DFT results

With DFT-LDA, we obtain for orthorhombic scandium iridium carbide (Sc3IrC4) (Immm) a cell volume per atom of 11.1 A^3/atom. Experiment gives Sc3IrC4 (C2/m) a volume of 11.57 Å³/atom (diffraction). Calculations on beta-bismuth niobate with r2SCAN meta-GGA yield a ΔHf of -2.30 eV per atom. With DFT-LDA, we obtain for cubic SiTi (Fm-3m) ((001)-plane biaxial strain: -1.5%) a theoretical energy band gap of 0.00 eV. When unstrained SiTi (Pnma) is measured, the band gap is 0 eV (metallic, no gap). With MACE-MPA-0 (machine-learned potential), we obtain for orthorhombic Hg-Zn-Ga compound Hg3Zn3Ga2 (Amm2) a ΔHf of 0.11 eV per atom. With r2SCAN meta-GGA, we obtain for alpha-pentatantalum trisilicide ((110)-plane biaxial strain: +0.5%) a lattice constant a of 6.536 angstrom, a lattice parameter c of 11.93 angstrom, a crystallographic density Dx of 12.89 g cm⁻³, an avg. NN distance rNN of 2.561 angstrom, a minimum distance from Ta to its nearest neighbors of 2.559 angstrom and a maximum distance from Ta to its first-shell neighbors of 3.220 angstrom. In experiments on unstrained Ta5Si3 (I4/mcm), the density is 13.06 g/cm³ (given as specific gravity). In experiments on unstrained Ta5Si3 (T1, tetragonal, I4/mcm), a = 9.82 Å. Calculations on TaTi3Se8 (P-3m1) (+2.4% biaxial strain in the (0001) plane) with GFN1-xTB (tight binding) (remark: doubtful: it relaxed to a cell whose proportions differ from the given one's by over 8%) yield a density of states within about 0.4 eV of the Fermi energy of 0.953 states/eV per atom, a strain energy of 8.219 meV/atom and an average in-plane stress (tensile positive) of 2.413 GPa. Calculations on trigonal WTaSe2Te2 (P3m1) with rev-vdW-DF2 yield a density of states within about 0.2 eV of the Fermi energy of 0.524 states/eV per atom. Calculations on hexagonal Ga2CuSiN4 (P-6m2) ((0001)-plane biaxial strain: +1.5%) with DFT (PBEsol) yield a lattice constant a of 3.237 angstrom, a lattice parameter c of 9.251 angstrom, a crystallographic density Dx of 5.679 g cm⁻³, an avg. NN distance rNN of 1.910 angstrom, a minimum distance from N to its nearest neighbors of 1.869 angstrom and a maximum distance from N to its first-shell neighbors of 1.959 angstrom. With DFT (PBE), we obtain for InGa2Sb3 (Imm2) (remark: doubtful) an elastic Debye temperature θD of 220.3 K. With vdW-DF2, we obtain for orthorhombic strontium nickel oxide (Sr3Ni2O5) (Immm) ((100)-plane biaxial strain: -1.2%) a cell volume per atom of 14.6 A^3/atom. With DFT (PBE), we obtain for cubic strontium calcium molybdenum oxide (Sr2CaMoO6) (Fm-3m) (under an applied pressure of 8 GPa) a theoretical direct gap Eg,dir of 2.266 eV. In experiments on Sr2CaMoO6 (P21/c) at ambient pressure, the optical gap is 2.7 eV (at room temperature, from the onset of optical absorption). Calculations on orthorhombic zirconium chromium nitride (Zr5CrN6) (Pmmm) (at the lattice parameters of Zr5TiN6) with optB88-vdW yield a net spin moment of 0.21 μB/atom. With HSEsol, we obtain for an atomically thin sheet of tungsten molybdenum sulfide (WMoS4) (both in-plane lattice constants changed by +2.25%) an IP of 6.23 eV. With DFT (PBEsol), we obtain for monoclinic palladium nickel silicide (PdNiSi2) (Pm) a cell volume per atom of 13.2 A^3/atom. Calculations on orthorhombic MgGeO2 (Cmc2_1) with rev-vdW-DF2 yield a theoretical direct gap Eg,dir of 2.400 eV. With SevenNet-0 (machine-learned potential), we obtain for monoclinic tungsten manganese cobalt phosphide (WMn3Co4P4) (Pm) (remark: without LO-TO splitting) a highest Γ-point phonon frequency of 376 cm⁻¹. Calculations on orthorhombic titanium molybdenum cobalt silicide (TiMoCo2Si2) (Pmc2_1) (under an applied pressure of 16 GPa) with DFT (PBEsol) yield a lattice constant a of 3.521 angstrom, a b-axis length of 6.751 angstrom, a lattice parameter c of 5.912 angstrom, a crystallographic density Dx of 7.510 g cm⁻³, an avg. NN distance rNN of 2.305 angstrom and a minimum distance from Mo to its nearest neighbors of 2.486 angstrom. Calculations on tetragonal barium titanate (under an applied pressure of 7.5 GPa) with DFT (PBEsol) yield a theoretical direct gap Eg,dir of 2.021 eV. Experiment gives BaTiO3 (tetragonal, P4mm) at ambient pressure a smallest direct gap of 3.05 eV (single crystal, 298 K, from k^2 extrapolation, optical absorption edge). With DFT (PBE), we obtain for Sn2GeSiO8 (Cmm2) a lattice constant a of 6.485 angstrom, a b-axis length of 6.501 angstrom, a lattice parameter c of 6.059 angstrom, a crystallographic density Dx of 6.060 g cm⁻³, an avg. NN distance rNN of 1.890 angstrom and a minimum distance from Ge to its nearest neighbors of 1.911 angstrom. With DFT (PBEsol), we obtain for cubic VSrO3 (Pm-3m) (under biaxial strain of +2.4% in the (110) plane, other dimensions fixed) an avg. NN distance rNN of 2.089 angstrom, a minimum distance from O to its nearest neighbors of 1.931 angstrom and a maximum distance from O to its first-shell neighbors of 1.953 angstrom. With rVV10, we obtain for hexagonal lead zinc telluride (PbZnTe2) (P6_3mc) a hole effective mass mh* harmonically averaged over directions of 0.863 m₀, a GH of 11.66 GPa, an E_VRH of 31.14 GPa, a C11 of 50.96 GPa and a C12 of 25.61 GPa. Calculations on YSc2InN4 (P2/m) with PET-MAD-S 1.6+D3(BJ) (machine-learned potential) yield a lowest zone-center optical phonon frequency (negative if imaginary) of 128.1 cm⁻¹. With TPSS, we obtain for BaS2 (I4/mmm) a theoretical direct gap Eg,dir of 1.349 eV. Calculations on tetragonal strontium niobium titanium oxide (Sr2NbTiO6) (I4/m) with DFT (PBE) yield a ΔHf of -3.14 eV per atom. With TPSS, we obtain for orthorhombic Ti2SiGe (Pmmm) ((001)-plane biaxial strain: -1.5%) a density of states within about 0.2 eV of the Fermi energy of 0.576 states/eV per atom. With SCAN, we obtain for monoclinic SiGe (Cm) (sheared by +1.5% between the [001] and [010] axes) a theoretical direct gap Eg,dir of 0.704 eV. Calculations on FePtNi4 (P3m1) with DFT (PBEsol) yield a theoretical energy band gap of 0.00 eV. Calculations on KAl2TaO6 (P4mm) with RPBE (remark: doubtful: the gap is so narrow that the bands may be inverted) yield a hole effective mass mh* harmonically averaged over directions of 2.199 m₀. With DFT (PBE), we obtain for CuInSe2 (P-4m2) a lattice constant a of 4.174 angstrom, a lattice parameter c of 5.838 angstrom, a crystallographic density Dx of 5.490 g cm⁻³, an avg. NN distance rNN of 2.499 angstrom, a minimum distance from Cu to its nearest neighbors of 2.446 angstrom and a maximum distance from Cu to its first-shell neighbors of 2.446 angstrom. Measurements on CuInSe2 (chalcopyrite, I-42d) find a density of 5.77 g/cm³. With GLLB-SC, we obtain for trigonal Zn3S2Te (P3m1) a theoretical energy band gap of 1.00 eV. Calculations on NaCl-type gadolinium phosphide with LDA (VWN) yield a net spin moment of 3.49 μB/atom. Calculations on monoclinic indium gallium nitride (In5GaN6) (Cm) with DFT (PBE) yield a cell volume per atom of 15.3 A^3/atom.